Calculated properties

According to rMS-RPBEl, SnTl₃Ag₂Zr₂ (space group Fmmm) (remark: doubtful: it includes the strain energy of another functional's geometry) has a formation enthalpy of -0.15 eV/atom.

At the rev-vdW-DF2 level, AlAsSiS (space group P3m1) (under biaxial strain of +0.5% in the (0001) plane) shows a m_h* (harmonic average over directions) of 0.416 m₀, a median energy of optical excitations of 4.451 eV, a strain energy per atom of 0.466 meV/atom and a mean biaxial stress (tension positive) of 0.681 GPa.

According to TASK, C₈H₆N₂O₂Te₄ (space group P1̄) (at 2 GPa) has a near-Fermi-level density of states (DOS, window half-width ≈ 0.4 eV) of 0.052 states/eV per atom.

In experiments on VC (NaCl type, Fm-3m), the formation enthalpy is -101.9 kJ/mol, or -0.5281 eV/atom. At the DFT (r2SCAN) level, vanadium(IV) carbide (space group Cmcm) (remark: doubtful: it includes the strain energy of another functional's geometry) shows a formation enthalpy of 0.00 eV/atom.

At the bond-order (force field) level, Zn₂Cd₃Te₅ (space group Cm) (under biaxial strain of -0.8% in the (100) plane) shows a strain energy per atom of 0.960 meV/atom and a mean biaxial stress (tension positive) of -0.619 GPa.

At the PET-OMat-S (machine-learned potential) level, Zn₄Ag₃CuLi (space group Imm2) shows a volume per atom of 15.3 Å³ per atom.

At the PET-OMat-S+D3(BJ) (machine-learned potential) level, PbGe₃O₈ (space group C2/m) (-1.6% uniaxial deformation along [010]) shows a volume per atom of 10.6 Å³ per atom.

According to OFR2, WC-type tantalum(IV) carbide (space group P6̄m2) has a near-Fermi-level density of states (DOS, window half-width ≈ 0.2 eV) of 0.838 states/eV per atom and an average electron speed at the Fermi level of 3.651 10⁵ m/s.

According to DFT (PBEsol), PbSr₃H₂ (space group Cmcm) has a K_0 of 29 GPa.

At the DFT (r2SCAN) level, CdPb₂S₃ (space group I4/mmm) shows a m_h* (harmonic average over directions) of 0.370 m₀.

At the DFT (r2SCAN) level, Tl₂BaSe₂O₈ (space group R3̄m) (+3.6% shear deformation between [0001] and [112̄0]) shows an effective mass of electrons of 0.61 m₀.

At the PET-OMAD-S (machine-learned potential) level, SrIn₂CaCl₆ (space group R3) shows an elastic stiffness constant C44 of 10.93 GPa, a Voigt-Reuss-Hill Poisson ratio ν_VRH of 0.346, a speed of sound (longitudinal, polycrystalline) of 3.125 km s⁻¹, a polycrystalline transverse sound velocity of 1.516 km s⁻¹ and a θ_D from the mean sound velocity of 161.5 K.

According to MACE-MPA-0 (machine-learned potential), Ni₂TeSe₃ (space group C2/m) (remark: doubtful: it includes the strain energy of another functional's geometry) has a formation enthalpy of -0.26 eV/atom.

At the SCAN+rVV10 level, CrZn (space group P4/nmm) shows a near-Fermi-level density of states (DOS, window half-width ≈ 0.2 eV) of 0.619 states/eV per atom and an average electron speed at the Fermi level of 3.170 10⁵ m/s.

When unstrained LaCoO3 (perovskite, R-3c) is measured, the band gap is 0.8 eV (approximate value). According to DFT (PBEsol), rhombohedral lanthanum cobaltate (under biaxial strain of -1% in the (0001) plane) has a computed energy band gap of 0.00 eV.

According to PET-OMat-S (machine-learned potential), TiRhCoCd (space group F-43m) has a G_Hill of 53.10 GPa, a Hill Young's modulus E_H of 144.0 GPa, a maximum phonon frequency at Γ (simulation cell) of 254.5 cm^-1, a Voigt-Reuss-Hill Poisson ratio ν_VRH of 0.356, a speed of sound (longitudinal, polycrystalline) of 5.131 km s⁻¹ and a polycrystalline transverse sound velocity of 2.426 km s⁻¹.

According to HSEsol, Co₂MnMg (space group R3̄m) has a computed energy band gap of 0.00 eV.

At the PET-OMat-S (machine-learned potential) level, Cu₃CoTi₄ (space group Pmm2) shows a formation enthalpy of -0.13 eV/atom.

At the MS-PBEl level, Ge₅Se₇ (space group C2/m) (+3% uniaxial deformation along [100]) shows a near-Fermi-level density of states (DOS, window half-width ≈ 0.4 eV) of 0.276 states/eV per atom.

According to rVV10, CrMo₅ (space group C2/m) (remark: doubtful: it includes the strain energy of another functional's geometry) has a formation enthalpy of 0.06 eV/atom.

At the DFT (PBEsol) level, HgCd₃Te₄ (space group Fmm2) (+1.5% strain along [110], no Poisson relaxation) (remark: doubtful: it relaxed to a cell whose proportions differ from the given one's by over 8%) shows a strain energy per atom of 1.333 meV/atom and a uniaxial stress (tension positive) of 0.950 GPa.

As measured, Nb2Se (C2/m) has a volume of 18.51 Å³/atom (diffraction). At the HSE06+D3(BJ) level, Nb2Se (space group P4/nmm) shows a volume per atom of 17.2 Å³ per atom.

At the SG4 level, Cs2CeBr6 (space group P-3m1) shows a formation enthalpy of -1.79 eV/atom.

At the DFT (r2SCAN) level, Al₃In₂Sc₂N₇ (space group Cm) (-1.6% uniaxial deformation along [010]) shows a volume per atom of 10.5 Å³ per atom.

At the DFT (r2SCAN) level, BiLi₅O₅ (space group C2/m) shows a m_h* (harmonic average over directions) of 1.165 m₀.

According to DD-RSH-CAM, MgNaSbCl₆ (space group P312) has a computed E_g^dir of 5.224 eV.

According to PBEsol+DMFT, GaPtTiLi (space group F4̄3m) has a largest lasting magnetic moment of any d shell in the paramagnetic regime of 0.062 Bohr magnetons and a max. d-shell μ_inst of 1.618 Bohr magnetons.

When CdSnAs2 (chalcopyrite, I-42d) is measured, the density is 5.72 g/cm³. According to DFT (r2SCAN), cadmium tin diarsenide (space group Fdd2) has a lattice constant a of 8.692 Å, a unit-cell parameter b of 8.693 Å, a c-axis length of 12.03 Å, a ρ_calc of 5.569 g/cm³ and an average nearest-neighbor distance ⟨d_NN⟩ of 2.634 Å.

According to DFT (PBEsol), Al₄Cu₂Co (space group R3̄m) has a volume per atom of 13.3 Å³ per atom.

According to WC, Nb₂TaN₃ (space group Immm) (at 6 GPa) has a near-Fermi-level density of states (DOS, window half-width ≈ 0.2 eV) of 0.451 states/eV per atom.

According to hybrid DFT (HSE06), AgLa₅S₈ (space group I4̄) ((100) biaxial strain, ε_∥ = +1.6%, ε_⊥ = 0) has an effective mass of electrons of 0.77 m₀.

Experiment gives C28H12F4N4O2S2 (P-1) at ambient pressure a volume of 11.58 Å³/atom (298 K, diffraction). At the PET-OMat-S+D3(BJ) (machine-learned potential) level, C28H12F4N4O2S2 (space group P-1) (at 3 GPa) shows a volume per atom of 9.7 Å³ per atom.